DFT results

According to DFT (PBE), a 2D sheet of ordered ZrNCl0.5Br0.5 has a lattice constant a of 3.639 Å, a mean distance to the nearest neighbour of 2.375 Å and a height between the outermost atoms of 6.401 Å.
According to r²SCAN+D3(BJ), Bi8Te9 (space group #166) (-1% biaxial strain in the (0001) plane) has a lattice constant a of 4.369 Å, a lattice constant c of 106.9 Å, a density of 7.948 g/cm³, a mean distance to the nearest neighbour of 3.084 Å, a shortest distance from Te to its first shell of neighbours of 3.049 Å and a longest distance from Te to its first shell of neighbours of 3.256 Å. In experiments on unstrained Bi8Te9 (R-3m), a = 4.41, c = 103 Å.